Calculations on the (010) surface of Na3In2CoO6 (C2/m) (14.1 Å film) with LDA yield a computed smallest direct gap of 0.629 eV.
With optB88-vdW, we obtain for a 2D sheet of MoSTe (P$\bar{3}$m1) (2-layer stack) a computed smallest direct gap of 1.419 eV.
With HSE06@PBE, we obtain for the (100) surface of perovskite MgGeO3 (Pnma) (7.7 Å film) a computed smallest direct gap of 3.682 eV. When bulk MgGeO3 (Pbca) is measured, the optical gap is 5.68 eV (polycrystal, 295 K, diffuse reflectance).
Calculations on beta-GaSe (P63/mmc) with PBE+D3 yield a computed smallest direct gap of 0.788 eV. As measured, it has a smallest direct gap of 1.97 eV (powder, diffuse reflectance).
With LDA, we obtain for the (100) face of Cu$_3$In$_2$AlO$_6$ (C2/m) (film thickness 14.3 Å) (remark: doubtful: the gap is so narrow that the bands may be crossed or inverted) a computed smallest direct gap of 0.094 eV.
Calculations on the (10-10) surface of LiI (P63mc) (7.9 Å film) with HSE06 yield a computed smallest direct gap of 5.445 eV. Experiment gives LiI (P63mc) an optical gap of 6.12 eV (film, exciton spectrum).
With PBE, we obtain for the (110) face of rutile-type silica (film thickness 12.0 Å) a computed smallest direct gap of 3.877 eV. When bulk SiO2 (P42/mnm) is measured, the optical gap is 8.75 eV (single crystal, 290 K, optical absorption threshold).
Calculations on a 2D sheet of ZrSSe (C2/m) (2-layer stack) with HSE06@PBE yield a computed smallest direct gap of 1.678 eV.
With LDA, we obtain for HgSbS3 (P-1) a computed smallest direct gap of 0.721 eV.
With HSE06@PBE, we obtain for the (001) surface of GaNbO4 (C2/m) (6.3 Å film) a computed smallest direct gap of 5.851 eV.
Calculations on a sheet of InGaSeTe (Cm) (2 layers) with HSE06@PBE yield a computed smallest direct gap of 1.527 eV.
With r²SCAN+D3(BJ), we obtain for a 2D sheet of SiSSe (P3m1) (3-layer stack) a computed smallest direct gap of 1.307 eV.
Calculations on the (110) surface of NaH (Fm-3m) (10.2 Å film) with r²SCAN+D3(BJ) yield a computed smallest direct gap of 4.160 eV.
With rev-vdW-DF2, we obtain for the (100) surface of Cd2ZnS2Se (I-4m2) (4.1 Å film) a computed smallest direct gap of 1.929 eV.
With vdW-DF, we obtain for the (010) surface of Ta2O5 (Pmmn) (19.5 Å film) a computed smallest direct gap of 1.965 eV. When bulk Ta2O5 (Amm2) is measured, the band gap is 4.0 eV (powder, diffuse reflectance).
With HSE06, we obtain for the (10$\bar{1}$0) face of Al$_2$S$_3$ (aluminium sulfide) (R$\bar{3}$c) (film thickness 5.2 Å) a computed smallest direct gap of 4.082 eV. Experimentally, bulk Al2S3 (α, P61) has a band gap of 4.1 eV (300 K).
Calculations on the (11$\bar{2}$0) face of HgZnSeTe (R3m) (film thickness 4.3 Å) with HSE06 yield a computed smallest direct gap of 2.412 eV.
Calculations on the (100) surface of GeSi3 (Pmn21) (3.9 Å film, hydrogen-capped) with PBEsol yield a computed smallest direct gap of 2.021 eV.
Calculations on a 2D sheet of beta-indium monoselenide (1 ML) with PBE+D3(BJ) yield a computed smallest direct gap of 1.694 eV. When bulk InSe (P63/mmc) is measured, the band gap is 1.34 eV (single crystal, 17 K, optical absorption edge).
Calculations on a 2D sheet of PbSiCTe (R3m) (2-layer stack) with HSE06@PBE yield a computed smallest direct gap of 0.979 eV.
With PBEsol, we obtain for the (100) face of Rb$_5$Sr$_2$Bi$_3$ (I4/mmm) (film thickness 11.7 Å) (remark: doubtful: the gap is so narrow that the bands may be crossed or inverted) a computed smallest direct gap of 0.048 eV.
Calculations on NaCl-type sodium bromide with HSE06@PBE yield a computed smallest direct gap of 5.168 eV. In the lab, it shows a band gap of 7.5 eV (NaCl structure).
With PBE0@PBE, we obtain for In$_2$GaPAs$_2$ (Cm) a computed smallest direct gap of 1.466 eV.
Calculations on the (11$\bar{2}$0) face of SnSi$_2$ (P$\bar{3}$m1) (hydrogen-terminated film, 4.1 Å thick) with HSE06 yield a computed smallest direct gap of 2.686 eV.